Crystal & Space group & System & Functional & Remark & Result & expt. \\
\hline
CuMoPtTa & No. 47 & - & r²SCAN & - & V/N 15.0 Å^3/atom & - \\
Cs2AgTlCl2F4 & I4/mmm & - & r²SCAN & - & crystal density 5.134 g/cm3; average nearest-neighbor distance 2.506 angstrom; lattice parameter a 6.793 angstrom; unit cell dimension c 10.16 angstrom; average distance between F and its 2 nearest neighbours 2.402 angstrom; average distance between Cl and its 2 nearest neighbours 2.541 angstrom & - \\
Heusler Co$_{2}$FeGa & - & - & SCAN+rVV10 & - & calculated electronic band gap 0.00 eV & band gap = 0 eV (metallic, no gap) \\
D03 LaMg$_{3}$ & - & - & rSCAN & - & heat of formation -0.15 eV/atom & formation enthalpy = -12.9 kcal/mol (298 K) \\
B$_{3}$GaN$_{4}$ & No. 215 & - & PBEsol+D4 & - & compression modulus 322 GPa & - \\
CdHgTe$_{4}$Zn$_{2}$ & No. 111 & - & r²SCAN & - & directionally averaged hole effective mass (harmonic mean) 0.162 m0 & - \\
CaMg$_{2}$P$_{2}$ & No. 164 & - & HSE & - & calculated electronic band gap 2.11 eV & - \\
Al$_{3}$GaInP$_{5}$ & No. 160 & - & HSE & - & calculated electronic band gap 1.82 eV & - \\
P$_{3}$Sc$_{4}$Se & No. 221 & - & GGA-PBEsol & - & heat of formation -1.62 eV/atom & - \\
Ba5P4 & Cmce & +1.5% biaxial strain in the (001) plane & AM05 & - & calculated min. direct gap 1.090 eV & - \\
Bi$_{2}$Mg$_{4}$O & No. 139 & - & MACE-MPA-0 (machine-learned potential) & - & V/N 20.3 Å^3/atom & - \\
Ga3Al3TeSe2S3 & P31m & +1% biaxial strain in the (0001) plane & PET-OMat-S+D3(BJ) (machine-learned potential) & - & V/N 24.0 Å^3/atom & - \\
As$_{2}$Ga$_{6}$P$_{3}$Sb & No. 25 & - & GFN1-xTB (tight binding) & - & V/N 24.0 Å^3/atom & - \\
As$_{2}$Cr & No. 58 & - & HSE & not the ground state; doubtful: the cell isn't fully relaxed & V/N 17.2 Å^3/atom & - \\
CdPbSTe & No. 160 & - & GGA-PBEsol & - & elastic constant C$_{13}$ 6.84 GPa; elastic constant C$_{33}$ 25.82 GPa; elastic constant C$_{44}$ 13.91 GPa; Poisson's ratio (Hill) 0.338; longitudinal sound velocity v$_{l}$ (polycrystalline) 2.444 km s⁻¹; polycrystalline transverse sound velocity 1.210 km s⁻¹ & - \\
AuCuGa$_{2}$Se$_{2}$Te$_{2}$ & No. 5 & - & SOGGA & - & compression modulus 63 GPa & - \\